{"compound": "monoclinic SSe5W3", "space_group": "No. 8", "method": "r2SCAN+D3(BJ)", "mean distance from the W site to its 6 nearest neighbours [Å]": 2.510}
{"compound": "monoclinic AlBGaSb3", "space_group": "No. 9", "system": "P1 atomic arrangement with 71% mixed pairs", "method": "r2SCAN meta-GGA", "volume [Å³ per atom]": 25}
{"compound": "orthorhombic C2SiTi3V", "space_group": "No. 63", "method": "PET-MAD-S 1.6 (machine-learned potential)", "bulk modulus [GPa]": 182}
{"compound": "ScInGaAlAs4", "space_group": "Pm", "system": "at 0.5 GPa", "method": "r2SCAN meta-GGA", "longest distance from Ga to its first shell of neighbours [Å]": 2.484, "change in volume [%]": -0.740}
{"compound": "monoclinic C7H4Br2S", "space_group": "No. 11", "method": "DFT-LDA", "remark": "doubtful: it includes the strain energy of another functional's geometry", "energy of formation [eV per atom]": 0.1}
{"compound": "rhombohedral C3Hf2OZr2", "space_group": "No. 166", "system": "at 15 GPa", "method": "r2SCAN meta-GGA", "change in volume [%]": -5.710}
{"compound": "tetragonal Br2Cl4Rb2Te", "space_group": "No. 139", "system": "under uniaxial strain of +1.6% in the [110] direction", "method": "GLLB-SC", "mean electron mass [electron masses]": 0.68}
{"compound": "orthorhombic S3SbSc4", "space_group": "No. 25", "method": "MACE-MPA-0 (machine-learned potential)", "bulk modulus [GPa]": 74}
{"compound": "trigonal Cl6Li2Te", "space_group": "No. 163", "method": "vdW-DF3-opt1", "volume [Å³ per atom]": 23}
{"compound": "orthorhombic Cs2AuBi intermetallic", "space_group": "No. 63", "method": "GGA-PBEsol", "mean electron mass [electron masses]": 0.21}
{"compound": "C10H4N2S2", "space_group": "P21/c", "system": "+3% biaxial strain in the (010) plane", "method": "rVV10", "volume [Å³ per atom]": 13, "expt.": "unstrained C10H4N2S2 (P21/c): volume = 12.86 Å³/atom (293 K, diffraction)"}
{"compound": "tetragonal Sc5Ag4Zn intermetallic", "space_group": "No. 123", "system": "under uniaxial strain of -1.5% in the [110] direction", "method": "r2SCAN meta-GGA", "mean transverse strain [%]": 0.490}
{"compound": "trigonal lead cadmium tin sulfide Pb2Cd3SnS6", "space_group": "No. 156", "system": "in the Pb2Cd3SnSe6 lattice", "method": "M11", "remark": "doubtful: a control may not isolate what it is meant to, or may not be quite as described", "calculated smallest direct gap [eV]": 5.482, "median energy of the optical transitions [eV]": 8.499}
{"compound": "cubic TiAg intermetallic", "space_group": "No. 221", "system": "in the TiCo lattice", "method": "SCAN", "density of states within about 0.2 eV of the Fermi level [states/eV per atom]": 1.478, "mean Fermi velocity [10⁵ m/s]": 3.027}
{"compound": "hexagonal Hf2Zr2Al3 intermetallic", "space_group": "No. 191", "method": "LAK", "remark": "doubtful: it includes the strain energy of another functional's geometry", "energy of formation [eV per atom]": -0.5}
{"compound": "tetragonal Nb3Zn2 intermetallic", "space_group": "No. 139", "method": "HSE06 hybrid DFT", "calculated band gap [eV]": 0.0}
{"compound": "rhombohedral niobium gallium carbide Nb4GaC2", "space_group": "No. 166", "system": "under uniaxial strain of -2% in the [11-20] direction", "method": "PET-MAD-S 1.6 (machine-learned potential)", "volume [Å³ per atom]": 14}
{"compound": "cubic barium calcium hafnium oxide BaCaHf2O6", "space_group": "No. 225", "method": "DFT-LDA", "volume [Å³ per atom]": 14}
{"compound": "FrCsPtH2", "space_group": "P4/mmm", "method": "r2SCAN meta-GGA", "energy of formation [eV per atom]": -0.4}
{"compound": "rhombohedral europium tin zinc telluride Eu3SnZnTe5", "space_group": "No. 160", "method": "r2SCAN meta-GGA", "net moment [μB per atom]": 2.1}
{"compound": "In3Ga4P6As", "space_group": "R3m", "system": "+3% biaxial strain in the (0001) plane", "method": "r2SCAN meta-GGA", "hole mass (harmonic mean over directions) [m_e]": 0.385, "energy relative to the unstrained cell [meV/atom]": 20.87, "mean in-plane stress, positive in tension [GPa]": 4.545}
{"compound": "orthorhombic tantalum titanium molybdenum silicide Ta2TiMoSi4", "space_group": "No. 25", "system": "under uniaxial strain of +0.5% in the [010] direction", "method": "r2SCAN meta-GGA", "volume [Å³ per atom]": 15}
{"compound": "rhombohedral nickel(II) oxide", "space_group": "No. 166", "system": "under uniaxial strain of -0.75% in the [1-100] direction", "method": "HSE06 hybrid DFT", "remark": "doubtful", "hole mass (harmonic mean over directions) [m_e]": 0.891, "expt.": "unstrained NiO (rocksalt, Fm-3m): hole mass = 6 m_e"}
{"compound": "LiS", "space_group": "P63/mmc", "system": "+3% biaxial strain in the (0001) plane", "method": "PET-OMat-S (machine-learned potential)", "energy relative to the unstrained cell [meV/atom]": 7.690, "mean in-plane stress, positive in tension [GPa]": 2.411}